1. Ga3PAs2 in P3m1, +1.5% biaxial strain in the (0001) plane, other dimensions held: DFT (PBE) lowest Γ-point phonon frequency excluding acoustic modes (imaginary reported as negative) 56.88 1/cm
2. SbBN2 in P-3m1: r2SCAN+rVV10 lowest Γ-point phonon frequency excluding acoustic modes (imaginary reported as negative) 16.70 1/cm
3. TiSi2C3 in I-4m2: DFT (PBE) lowest Γ-point phonon frequency excluding acoustic modes (imaginary reported as negative) 213.3 1/cm
4. AlBN2 in P-4m2, -1.2% biaxial strain in the (001) plane: DFT-LDA lowest Γ-point phonon frequency excluding acoustic modes (imaginary reported as negative) 428.1 1/cm, mean clamped-ion dielectric constant 4.779, orientationally averaged refractive index in the long-wavelength limit 2.186, birefringence (n_e − n_o) 0.024
5. ZrSnS4, sheet, +3% uniaxial strain in its plane, at right angles to a shortest lattice vector, other dimensions held: DFT (PBEsol) lowest Γ-point phonon frequency excluding acoustic modes (imaginary reported as negative) 26.09 1/cm
6. Na2Be3S4 in P-6m2: DFT (PBE) (remark: doubtful) lowest Γ-point phonon frequency excluding acoustic modes (imaginary reported as negative) 53.80 1/cm
7. alpha-Ti in P63/mmc, +2.4% biaxial strain in the (0001) plane, other dimensions held: GFN1-xTB (tight binding) lowest Γ-point phonon frequency excluding acoustic modes (imaginary reported as negative) 149.9 1/cm
8. rhombohedral Sb in R-3m, -1.2% biaxial strain in the (0001) plane: PET-OMat-S (machine-learned potential) lowest Γ-point phonon frequency excluding acoustic modes (imaginary reported as negative) 118.8 1/cm
9. rutile TiO2 in P42/mnm: PET-MAD-S 1.6 (machine-learned potential) lowest Γ-point phonon frequency excluding acoustic modes (imaginary reported as negative) -112.6 1/cm
10. Cs2ClBr in R-3m: DFT (PBEsol) lowest Γ-point phonon frequency excluding acoustic modes (imaginary reported as negative) 47.38 1/cm, mean clamped-ion dielectric constant 2.583, orientationally averaged refractive index in the long-wavelength limit 1.607, birefringence (n_e − n_o) 0.000
11. C, nanosheet, +1.6% biaxial strain in its plane: AM05 lowest Γ-point phonon frequency excluding acoustic modes (imaginary reported as negative) 819.1 1/cm
12. Ga3AlAs4 in P3m1, +2.4% uniaxial strain along [0001]: SevenNet-0+D3(BJ) (machine-learned potential) lowest Γ-point phonon frequency excluding acoustic modes (imaginary reported as negative) 48.32 1/cm
13. Pb2ZrTiO6 in Amm2: DFT (PBE) lowest Γ-point phonon frequency excluding acoustic modes (imaginary reported as negative) 45.16 1/cm, mean clamped-ion dielectric constant 6.141, orientationally averaged refractive index in the long-wavelength limit 2.478 [experiment: PbZr0.5Ti0.5O3 (alloy, P4mm): refractive index 2.54 (film, ellipsometry at 633 nm); PbZr0.5Ti0.5O3 (perovskite, P4mm): electronic permittivity 5.64 (film, spectroscopic ellipsometry)]
14. YPd3Ge in P4mm: PET-MAD-S 1.6 (machine-learned potential) lowest Γ-point phonon frequency excluding acoustic modes (imaginary reported as negative) 82.97 1/cm
15. SnSi11 in P-4m2, +3% biaxial strain in the (001) plane, other dimensions held: PET-OMat-S (machine-learned potential) lowest Γ-point phonon frequency excluding acoustic modes (imaginary reported as negative) 70.08 1/cm
16. SnFCl in P4/nmm: DFT (PBEsol) lowest Γ-point phonon frequency excluding acoustic modes (imaginary reported as negative) -55.32 1/cm
17. ZnTiCO in R3m: PET-OMat-S (machine-learned potential) lowest Γ-point phonon frequency excluding acoustic modes (imaginary reported as negative) 135.1 1/cm
18. GeSc2TiO6 in R3: MACE-MPA-0 (machine-learned potential) lowest Γ-point phonon frequency excluding acoustic modes (imaginary reported as negative) 95.80 1/cm
19. WO3 in Pm-3m, +1.6% uniaxial strain along [001]: DFT-LDA (remark: doubtful) lowest Γ-point phonon frequency excluding acoustic modes (imaginary reported as negative) -320.5 1/cm
20. half-Heusler MgCuSb in F-43m, -1.5% biaxial strain in the (001) plane: DFT (PBEsol) lowest Γ-point phonon frequency excluding acoustic modes (imaginary reported as negative) 166.3 1/cm
21. hexagonal La2O2S in P-3m1, -1.2% biaxial strain in the (11-20) plane: optB88-vdW lowest Γ-point phonon frequency excluding acoustic modes (imaginary reported as negative) 105.0 1/cm
22. Sc2Nb2CN3 in R-3m: PET-MAD-S 1.6 (machine-learned potential) lowest Γ-point phonon frequency excluding acoustic modes (imaginary reported as negative) 123.5 1/cm
23. LiCuO2 in C2/m: DFT (PBEsol) lowest Γ-point phonon frequency excluding acoustic modes (imaginary reported as negative) 160.7 1/cm
24. Cd2P2O7 in C2/m: PET-MAD-S 1.6 (machine-learned potential) lowest Γ-point phonon frequency excluding acoustic modes (imaginary reported as negative) 69.95 1/cm
25. MoReS4, nanosheet, -1.6% biaxial strain in its plane: CHGNet 0.3.0 (machine-learned potential) lowest Γ-point phonon frequency excluding acoustic modes (imaginary reported as negative) 122.3 1/cm
26. CoPd2Si6 in Immm: DFT (PBE) lowest Γ-point phonon frequency excluding acoustic modes (imaginary reported as negative) 89.41 1/cm
27. SnSiO4 in Cmmm, +0.8% biaxial strain in the (001) plane: DFT-LDA lowest Γ-point phonon frequency excluding acoustic modes (imaginary reported as negative) 105.8 1/cm
28. Sn2GeSi in P-4m2, at 1.5 GPa: DFT (PBEsol) lowest Γ-point phonon frequency excluding acoustic modes (imaginary reported as negative) 50.96 1/cm
29. Ti3Mo3Co7 in R3m: EAM (force field) lowest Γ-point phonon frequency excluding acoustic modes (imaginary reported as negative) 83.24 1/cm
30. NaGa4 in I4/mmm, -3.6% biaxial strain in the (001) plane: DFT (PBEsol) lowest Γ-point phonon frequency excluding acoustic modes (imaginary reported as negative) 68.68 1/cm
31. CsCl-type MgAg, +3% uniaxial strain along [110], other dimensions held: DFT (PBE) lowest Γ-point phonon frequency excluding acoustic modes (imaginary reported as negative) 170.7 1/cm
32. B2NP in R3m: optB88-vdW lowest Γ-point phonon frequency excluding acoustic modes (imaginary reported as negative) 307.9 1/cm